{"formula": "Ge5Te6", "sg": "R-3m", "case": "+2% biaxial strain in the (0001) plane", "xc": "r²SCAN+rVV10", "lattice parameter a [angstrom]": 4.161, "c-axis lattice parameter [angstrom]": 60.21, "mass density [g/cm³]": 6.229, "nearest-neighbor distance averaged over all atoms [angstrom]": 2.852, "shortest Te–neighbor distance in the first coordination shell [angstrom]": 2.803, "out-of-plane strain ε_⊥ for the (0001) orientation [%]": -2.545}
{"formula": "Mo₃V₅", "sg": "P4/mmm, No. 123", "xc": "r2SCAN meta-GGA", "lattice parameter a [angstrom]": 3.049, "c-axis lattice parameter [angstrom]": 12.12, "mass density [g/cm³]": 7.998, "nearest-neighbor distance averaged over all atoms [angstrom]": 2.628, "shortest Mo–neighbor distance in the first coordination shell [angstrom]": 2.621, "largest Mo–ligand distance in the first coordination shell [angstrom]": 2.650}
{"formula": "CaIrO₆Sr₂", "sg": "P2₁/c, No. 14", "xc": "r2SCAN meta-GGA", "remark": "not the ground state", "lattice parameter a [angstrom]": 5.751, "b lattice parameter [angstrom]": 5.856, "c-axis lattice parameter [angstrom]": 9.968, "mass density [g/cm³]": 6.074, "nearest-neighbor distance averaged over all atoms [angstrom]": 2.082, "conventional unit cell angle β [degrees]": 124.9}
{"formula": "Mg₄S₁₀SeTe", "sg": "P-1, No. 2", "case": "at a pressure of 3 GPa", "xc": "r2SCAN meta-GGA", "lattice parameter a [angstrom]": 6.490, "b lattice parameter [angstrom]": 6.670, "c-axis lattice parameter [angstrom]": 8.659, "mass density [g/cm³]": 3.228, "nearest-neighbor distance averaged over all atoms [angstrom]": 2.339, "shortest Mg–neighbor distance in the first coordination shell [angstrom]": 2.441}
{"formula": "C2H6Cl5SeTa", "sg": "Cmc21", "xc": "r²SCAN+D3(BJ)", "lattice parameter a [angstrom]": 8.038, "b lattice parameter [angstrom]": 11.89, "c-axis lattice parameter [angstrom]": 10.79, "mass density [g/cm³]": 3.008, "nearest-neighbor distance averaged over all atoms [angstrom]": 1.636}
{"formula": "C6H10INO2", "sg": "P-1", "xc": "r²SCAN+D3(BJ)", "lattice parameter a [angstrom]": 5.892, "b lattice parameter [angstrom]": 6.537, "c-axis lattice parameter [angstrom]": 11.76, "mass density [g/cm³]": 2.128, "nearest-neighbor distance averaged over all atoms [angstrom]": 1.183, "shortest N–neighbor distance in the first coordination shell [angstrom]": 1.021, "lab value": "a = 6.165, b = 6.762, c = 11.761 Å (single crystal, 293 K, single-crystal X-ray diffraction, on the paper's own axes)"}
{"formula": "pilsenite (Bi₄Te₃)", "xc": "r2SCAN meta-GGA", "lattice parameter a [angstrom]": 4.468, "c-axis lattice parameter [angstrom]": 43.71, "mass density [g/cm³]": 8.033, "nearest-neighbor distance averaged over all atoms [angstrom]": 3.103, "lab value": "a = 4.444 Å (powder XRD), density 8.45 g/cm³ (pilsenite)"}
{"formula": "BiP₃Y₄", "sg": "Pm-3m, No. 221", "case": "at a pressure of 0.5 GPa", "xc": "r2SCAN meta-GGA", "lattice parameter a [angstrom]": 5.845, "mass density [g/cm³]": 5.467, "nearest-neighbor distance averaged over all atoms [angstrom]": 2.923, "shortest Bi–neighbor distance in the first coordination shell [angstrom]": 2.923, "largest Bi–ligand distance in the first coordination shell [angstrom]": 2.923, "volume change [%]": -0.652}
{"formula": "Co2N", "sg": "Pnnm", "xc": "r2SCAN meta-GGA", "lattice parameter a [angstrom]": 4.206, "b lattice parameter [angstrom]": 4.559, "c-axis lattice parameter [angstrom]": 2.798, "mass density [g/cm³]": 8.163, "nearest-neighbor distance averaged over all atoms [angstrom]": 1.864, "shortest interatomic distance involving Co [angstrom]": 1.864, "lab value": "a = 4.344, b = 4.606, c = 2.853 Å (diffraction, on the paper's own axes), density 7.66 g/cm³ (X-ray density)"}
{"formula": "Ta2WMoN4", "sg": "P3m1", "xc": "r2SCAN meta-GGA", "lattice parameter a [angstrom]": 2.884, "c-axis lattice parameter [angstrom]": 11.62, "mass density [g/cm³]": 13.84, "nearest-neighbor distance averaged over all atoms [angstrom]": 2.179, "shortest Mo–neighbor distance in the first coordination shell [angstrom]": 2.192, "largest Mo–ligand distance in the first coordination shell [angstrom]": 2.280}
{"formula": "Ba2BiTaO6", "sg": "C2/m", "case": "+2% uniaxial strain along [100]", "xc": "DFT (PBEsol)", "lattice parameter a [angstrom]": 10.60, "b lattice parameter [angstrom]": 5.989, "c-axis lattice parameter [angstrom]": 6.115, "mass density [g/cm³]": 8.063, "nearest-neighbor distance averaged over all atoms [angstrom]": 2.162, "shortest O–neighbor distance in the first coordination shell [angstrom]": 1.996}
{"formula": "Y7Ni2TeSe", "sg": "Imm2", "case": "-0.5% uniaxial strain along [001]", "xc": "r2SCAN meta-GGA", "lattice parameter a [angstrom]": 3.865, "b lattice parameter [angstrom]": 15.39, "c-axis lattice parameter [angstrom]": 9.462, "mass density [g/cm³]": 5.585, "nearest-neighbor distance averaged over all atoms [angstrom]": 2.898, "shortest Se–neighbor distance in the first coordination shell [angstrom]": 3.015}
{"formula": "C₁₆H₁₀ZnN₄O₂", "sg": "P-1, No. 2", "case": "at a pressure of 2 GPa", "xc": "HSE06+D3", "lattice parameter a [angstrom]": 3.619, "b lattice parameter [angstrom]": 8.296, "c-axis lattice parameter [angstrom]": 10.28, "mass density [g/cm³]": 1.977, "nearest-neighbor distance averaged over all atoms [angstrom]": 1.195, "shortest O–neighbor distance in the first coordination shell [angstrom]": 1.285}
{"formula": "Ga2As2Se3Te3", "sg": "P2/m", "case": "-0.5% uniaxial strain along [010]", "xc": "r2SCAN meta-GGA", "lattice parameter a [angstrom]": 6.749, "b lattice parameter [angstrom]": 3.891, "c-axis lattice parameter [angstrom]": 10.12, "mass density [g/cm³]": 5.814, "nearest-neighbor distance averaged over all atoms [angstrom]": 2.666, "shortest Te–neighbor distance in the first coordination shell [angstrom]": 2.702}
{"formula": "Pb4SnSTe4", "sg": "R-3m", "xc": "r2SCAN meta-GGA", "lattice parameter a [angstrom]": 4.518, "c-axis lattice parameter [angstrom]": 55.27, "mass density [g/cm³]": 7.597, "nearest-neighbor distance averaged over all atoms [angstrom]": 3.166}
{"formula": "SiHBr3", "sg": "P63", "case": "at 2 GPa", "xc": "HSE06+D3", "lattice parameter a [angstrom]": 6.864, "c-axis lattice parameter [angstrom]": 6.349, "mass density [g/cm³]": 3.446, "nearest-neighbor distance averaged over all atoms [angstrom]": 1.896, "shortest Si–neighbor distance in the first coordination shell [angstrom]": 1.459, "largest Si–ligand distance in the first coordination shell [angstrom]": 1.459}